Calculated properties

With r2SCAN+rVV10, we obtain for triclinic MoV2O8 (P1) a heat of formation of -2.25 eV per atom.

With r2SCAN, we obtain for CaCo2B2 (I4/mmm) a bulk modulus B0 of 112 GPa.

With r2SCAN+rVV10, we obtain for monoclinic Ca2AsN3 (C2/m) a D_calc of 4.48 g/cm³, an E_hull (compound itself excluded from the hull) of 391 meV atom⁻¹ and a cohesive energy (E_coh) of 4.13 eV per atom.

In the lab, Y2S3 (monoclinic, P21/m) shows a band gap of 2.58 eV. Calculations on orthorhombic Y2S3 (yttrium sulfide) (Pnma) with HSE06 yield a calculated smallest valence-to-conduction band separation at the same k-point of 1.45 eV.

With r2SCAN, we obtain for hexagonal SnRhTa (P63/mmc) an atomic volume of 17.2 Å^3/atom.

Calculations on trigonal ZnAgGdP2 (P3m1) with r2SCAN yield a D_calc of 6.66 g/cm³, an E_hull (compound itself excluded from the hull) of 55 meV atom⁻¹ and a cohesive energy (E_coh) of 3.82 eV per atom.

With r2SCAN, we obtain for tetragonal Si2ON2 (disilicon dinitride oxide) (I4/m) an ε∞ (r2SCAN) of 2.97.

Calculations on Hf2ReCu (Fm-3m) with r2SCAN yield an atomic volume of 17.1 Å^3/atom.

Calculations on monoclinic NdSbO4 (neodymium orthoantimonate) (P21/c) with r2SCAN+rVV10 yield a heat of formation of -2.62 eV per atom.

Experiment gives Mn3Na2O7 (P-1) a volume of 11.43 Å³/atom (diffraction). With r2SCAN+U, we obtain for triclinic Mn3Na2O7 (P-1) an atomic volume of 11.4 Å^3/atom.

Calculations on trigonal Tl2BeF4 (thallium fluoroberyllate) (P-3m1) with r2SCAN yield a D_calc of 6.84 g/cm³, an E_hull (compound itself excluded from the hull) of 17 meV atom⁻¹ and a cohesive energy (E_coh) of 4.26 eV per atom.

Calculations on trigonal Ag3O (P-31m) with optB86b-vdW yield a heat of formation of -0.10 eV per atom.

Calculations on K2Cr3SbO8 (C2/m) with r2SCAN+U yield an atomic volume of 14.1 Å^3/atom.

When BaGe2S5 (Fd-3m) is measured, the volume is 25.84 Å³/atom (diffraction). With r2SCANh, we obtain for BaGe2S5 (P31m) an atomic volume of 24.8 Å^3/atom.

In the lab, Cs3BP2 (monoclinic) shows a density of 3.548 g/cm³ (single crystal, X-ray density). Calculations on monoclinic Cs3BP2 (C2/c) with PBE yield a D_calc of 3.43 g/cm³, an E_hull (compound itself excluded from the hull) of -106 meV atom⁻¹ and a cohesive energy (E_coh) of 2.98 eV per atom.

With r2SCAN, we obtain for orthorhombic FeBaN2 (Cmce) an atomic volume of 15.8 Å^3/atom.

With r2SCAN+rVV10, we obtain for monoclinic Se6Br2 (C2) a D_calc of 4.33 g/cm³ and a cohesive energy (E_coh) of 2.40 eV per atom.

Calculations on monoclinic Ta4Ag2O11 (Cm) with r2SCAN yield a heat of formation of -2.57 eV per atom.

With r2SCAN+rVV10, we obtain for Gd2Mg8Bi7 (R-3m) a heat of formation of -0.48 eV per atom.

Calculations on Fe2CoGe (P4/nmm) with r2SCAN yield a calculated bandgap energy of 0.00 eV.

Calculations on Fe4Co2NiIr (P4/mmm) with r2SCAN yield an atomic volume of 12.1 Å^3/atom.

Calculations on tetragonal RhSc2Si2 (P4/mbm) with the RPA on formation and cohesion (on PBEsol's orbitals) yield a RPA energy of formation ΔEf of -0.99 eV per atom and an E_coh (RPA) of 5.26 eV per atom.

With r2SCAN+U, we obtain for HgMn2O4 (I41/amd) a heat of formation of -1.56 eV per atom.

With PBE0, we obtain for triclinic Ba2MgC4O10 (P-1) an atomic volume of 12.8 Å^3/atom.

Calculations on hexagonal ScHBrCl (P63mc) with DD-RSH-CAM with spin-orbit coupling yield a calculated bandgap energy of 4.77 eV.

Calculations on orthorhombic Zn4CaSr2Ba (Pmmn) with r2SCAN yield a total magnetic moment per atom of 0.00 Bohr magnetons per atom.

With r2SCAN, we obtain for MgTiSn (P4/nmm) an atomic volume of 21.6 Å^3/atom.

With r2SCAN, we obtain for orthorhombic SnMnS2 (Pmmn) an atomic volume of 24.8 Å^3/atom.

Calculations on trigonal Ga4B9N9S4 (P3m1) with HSE06 yield a calculated smallest valence-to-conduction band separation at the same k-point of 2.65 eV.

With r2SCAN, we obtain for tetragonal CoFe5Mn4 (P4/nmm) a total magnetic moment per atom of 1.54 Bohr magnetons per atom.

With PBE, we obtain for orthorhombic Pt2Pd3Cs10 (Immm) an atomic volume of 49.4 Å^3/atom.

As measured, Zr3N4 (cubic (c-Zr3N4), I-43d) has a band gap of 1.6 eV. With PBE, we obtain for hexagonal Zr3N4 (zirconium(IV) nitride) (P63) a calculated smallest valence-to-conduction band separation at the same k-point of 1.72 eV.